Calculated properties

At the MACE-MPA-0 (machine-learned potential) level, TaNbN2 in P-6m2 shows a mean atomic volume of 10.9 Å^3/atom.
According to DFT (PBE), Hf2 K1 O6 Sc1 in Amm2 (at 10 GPa) has a calculated minimum direct band gap of 3.713 eV.
According to DFT (PBEsol), Al1 Cu2 Ga1 O4 in P-3m1 (-0.5% axial strain in the [11-20] direction) has a unit cell dimension a of 2.911 Å, a cell length c of 11.38 Å, a D_calc of 5.743 g/cm3, an average nearest-neighbor distance ⟨dNN⟩ of 1.874 Å, a minimum first-shell coordination distance d_min of O of 1.848 Å and a longest O–neighbour distance in the first coordination sphere of 1.976 Å.
At the DFT-LDA level, Ga1 In3 N4 in Pm (applied [010]–[100] shear of +3.6%) shows a strain energy Es of 3.232 meV per atom and a shear stress τ of 2.022 GPa.
In experiments on AgNbO3 (Pbcm), the band gap is 2.8 eV (polycrystal, UV-vis absorption). At the DFT-LDA level, cubic perovskite AgNbO3 shows a calculated minimum direct band gap of 1.515 eV.
At the DFT (PBE) level, Ga1 N2 Sc1 in P4/mmm shows a mean atomic volume of 10.8 Å^3/atom.
At the DFT (PBEsol) level, NiRu in R-3m (+3.6% biaxial strain in the (0001) plane, other dimensions held) shows an average nearest-neighbor distance ⟨dNN⟩ of 2.555 Å, a minimum first-shell coordination distance d_min of Ru of 2.603 Å and a longest Ru–neighbour distance in the first coordination sphere of 2.699 Å.
According to DFT (PBE), Mg1 O1 S1 Sr1 in R3m (at 16 GPa) has an electron effective mass of 0.48 m_0.
At the DFT (PBE) level, Al2GaPAs2 in Immm (at 2 GPa) shows a mean atomic volume of 18.0 Å^3/atom.
According to GFN1-xTB (tight binding), a free-standing 2D crystal of Mo2 S1 Se3 (under an in-plane biaxial strain of -0.75%) has an electron effective mass of 0.60 m_0.
In experiments on As1 Se1 (P21/c), the volume is 26.63 Å³/atom (diffraction). According to PBEsol+D3, As1 Se1 in P-3m1 has a mean atomic volume of 22.0 Å^3/atom.
As measured, unstrained Te (P3221) has a volume of 33.77 Å³/atom (diffraction). At the PBE+D3(BJ) level, trigonal Te in P3121 (+1.5% biaxial strain in the (11-20) plane) shows a mean atomic volume of 32.5 Å^3/atom.